Be(BF4)2 (P4/ncc) by DFT (r2SCAN) => high-frequency dielectric constant ε$_{∞}$ (r2SCAN) 1.70
LiF (P63/mmc) by DFT (r2SCAN) => crystal density 2.31 g cm⁻³, decomposition energy (negative if stable) 25 meV/atom, cohesive energy E$_{c}$ 4.37 eV/atom; vs lab value: LiF (Fm-3m): density 2.638 g/cm³ (single crystal, 298 K); LiF (NaCl structure, Fm-3m): cohesive energy 4.39 eV per atom
Ir$_{2}$TiGa (Fm$\bar{3}$m) by DFT (PBE) => crystal density 14.16 g cm⁻³, decomposition energy (negative if stable) 21 meV/atom, cohesive energy E$_{c}$ 6.30 eV/atom, DOS at the Fermi level 1.58 per eV per atom
BaPbBr$_{4}$ (Pmc2$_{1}$) by r²SCAN+rVV10 => cell volume per atom 32 Å³/atom
PdV$_{2}$Br$_{6}$ (P$\bar{3}$1m) by r²SCAN+U+rVV10 => calculated energy gap 0.8 eV
W$_{3}$Co$_{3}$B$_{2}$P (P$\bar{6}$2m) by a learned potential, which relaxed it where DFT didn't => MLIP equilibrium volume V$_{0}$ 10.83 Å³/atom, formation energy after relaxation with a machine-learned potential only -0.317 eV/atom, MLIP hull distance at the MLIP-optimized geometry 96 meV/atom
Cs$_{2}$AgAuCl$_{6}$ (I4cm) by r²SCAN+rVV10 => cell volume per atom 29 Å³/atom; vs lab value: Cs2AgAuCl6 (Fm-3m): volume 28.53 Å³/atom (diffraction)
AuScF$_{8}$ (C2/m) by r²SCAN+rVV10 => bulk elastic modulus 20 GPa
monoclinic Cu$_{2}$SiS$_{3}$ by hybrid DFT (HSE06) => cell volume per atom 18 Å³/atom
Zr$_{2}$NiAs (P2$_{1}$/m) by DFT (r2SCAN) => net magnetic moment μ 0.0 μ_B/atom
Sc2Hf5O13 (P1) by DFT (r2SCAN) => crystal density 8.77 g cm⁻³, cohesive energy E$_{c}$ 7.62 eV/atom
elpasolite Cs$_{2}$KAlF$_{6}$ (Fm$\bar{3}$m) by hybrid DFT (HSE06) => net magnetic moment μ 0.0 μ_B/atom